Q: What does hybrid DFT (HSE06) give for Pt₃Zn (Fmmm, #69)?
A: The cell volume per atom is 14.9 A^3/atom.
When Pt3Zn (Pm-3m) is measured, the volume is 14.75 Å³/atom (diffraction).

Task: estimate the MS-PBEl result for CsCaP (P4/nmm, #129).
Answer: cell volume per atom 36.6 A^3/atom

Task: estimate the PBE0 result for HfAuIn (F4̄3m, #216) ((001)-plane biaxial strain: -1%).
Answer: calculated minimum direct band gap 1.752 eV

Q: What does DFT (PBEsol) give for Cs₂Rb₂AuI₃ (Cmmm, #65)?
A: The mean high-frequency relative permittivity is 3.080 and the n_∞ (orientational average) is 1.755.

Task: estimate the MN12-SX result for Ru2Ge3 (P-4c2) (at 6 GPa).
Answer: calculated minimum direct band gap 1.242 eV
Measurements on Ru2Ge3 (tetragonal (high-temperature), P-4c2) at ambient pressure find a band gap of 0.34 eV (high-temperature phase, from resistivity, resistivity vs temperature).

Task: estimate the PET-MAD-S 1.6 (machine-learned potential) result for TiNb₂TaC₄ (Pmmm, #47).
Answer: cell volume per atom 11.0 A^3/atom

Q: What does hybrid DFT (HSE06) give for LuGa₄AlP₆ (P3m1, #156) (remark: without LO-TO splitting)?
A: The highest-frequency Γ mode without LO–TO splitting is 458 cm^-1.

Q: What does DFT (PBEsol) give for CdZn5S4Se2 (P3m1) (at 1 GPa)?
A: The calculated minimum direct band gap is 1.380 eV.

Q: What does PET-OMat-S (machine-learned potential) give for CaPd₂Sn (P4/mmm, #123)?
A: The cell volume per atom is 19.7 A^3/atom.

Q: What does r²SCAN+rVV10 give for ScAgS₂ (P3̄m1, #164)?
A: The average electron effective mass is 0.53 m_e.

Task: estimate the SOGGA11 result for LiSrAs (P6₃/mmc, #194).
Answer: wavenumber of the lowest-lying optical phonon at the Brillouin zone centre (negative if imaginary) -176.4 cm^-1, absorption edge at α = 10 μm⁻¹ 2.368 eV, optical reflectance for 589 nm light 33.69 %, refractive index at a wavelength of 589 nm 3.752, Im(ñ) at 589 nm 0.222 and refractive index at a wavelength of 193 nm 1.193

Task: estimate the DFT (PBEsol) result for CaAgLaGa (F4̄3m, #216).
Answer: density of states within about 0.2 eV of the Fermi energy 0.679 states/eV per atom, Fermi velocity averaged over the Fermi surface 4.219 10⁵ m/s, Voigt–Reuss–Hill shear modulus 24.01 GPa, VRH-averaged elastic modulus E 62.53 GPa, C11 72.46 GPa and C12 42.82 GPa

Task: estimate the SevenNet-0 (machine-learned potential) result for CdGa₂O₄ (P4̄2m, #111) ((001)-plane biaxial strain: +1.2%).
Answer: energy relative to the unstrained structure 1.588 meV per atom and mean in-plane stress σ_∥ (positive = tensile) 1.411 GPa

Q: What does DFT (PBEsol) give for LaZnSi (P4/nmm, #129)?
A: The heat of formation is -0.35 eV atom⁻¹.

Task: estimate the DFT (PBEsol) result for TiLi₂ (P6/mmm, #191).
Answer: heat of formation 0.39 eV atom⁻¹

Task: estimate the DD-r²SCANH result for PbCl₄ (C2/c, #15).
Answer: calculated minimum direct band gap 4.308 eV